DFT results

We ran PET-MAD-S 1.6+D3(BJ) (machine-learned potential) on LaFAt2 (R3m, No. 160) and found that its formation enthalpy is -2.60 eV/atom. We ran r²SCANh on In2PbZnCl6 (R-3, No. 148) and found that its calculated lowest direct bandgap is 3.542 eV. We ran LDA on TaRh3 (P6_3/mmc, No. 194) and found that its N(E) within ~0.2 eV of E_F is 0.663 states/eV per atom. When TaNi5 (F-43m) is calculated with EAM (force field), the V/N is 11.9 Å³/atom. We ran r²SCAN+rVV10 on SnClI (Pnma) and found that its V/N is 31.6 Å³/atom. We ran PBEsol on Hf2NbGeO8 (Cmmm, No. 65) and found that its lowest zone-centre optic mode frequency (negative when imaginary) is 84.14 cm-1. We ran MACE-MPA-0 (machine-learned potential) on Y5ScPt3Pd3 (Imm2, No. 44) and found that its formation enthalpy is -1.05 eV/atom. We ran SCAN+rVV10 on beta-lead dioxide (+2% biaxial strain in the (001) plane) and found that its V/N is 14.3 Å³/atom. Experiment gives unstrained PbO2 (P42/mnm) a volume of 13.88 Å³/atom (diffraction). When Pb3ZnS4 (P4/mmm, No. 123) (on the lattice of Pb3CdS4) is calculated with HSE06, the calculated bandgap energy is 0.92 eV. When La12PdAuIn4 (P-62m, No. 189) (-0.75% biaxial strain in the (0001) plane) is calculated with PBEsol, the N(E) within ~0.4 eV of E_F is 1.198 states/eV per atom, the energy relative to the unstrained structure is 0.528 meV/atom and the average in-plane stress (tensile positive) is -0.416 GPa. We ran r2SCAN on Mg2MoO5 (C2) and found that its V/N is 11.9 Å³/atom. We ran LDA on CoFe7 (Fm-3m, No. 225) and found that its N(E) within ~0.2 eV of E_F is 2.216 states/eV per atom, its spin polarisation near the Fermi level is 19.84 % and its highest spin moment of any atom is 1.819 Bohr magnetons. We ran r²SCAN+rVV10 on CdCuMg2O4 (Pmm2, No. 25) and found that its highest spin moment of any atom is 0.622 Bohr magnetons and its median optical transition energy is 6.200 eV. When CuInSn (I-4m2) is calculated with PBEsol, the V/N is 20.8 Å³/atom. We ran r²SCAN+rVV10 on Ta3B2 (P4/mbm, No. 127) (+1.5% uniaxial strain along [100]) and found that its N(E) within ~0.2 eV of E_F is 0.246 states/eV per atom. When KCd2Hg2As3 (R-3m, No. 166) is calculated with MACE-MPA-0 (machine-learned potential), the bulk elastic modulus is 24 GPa.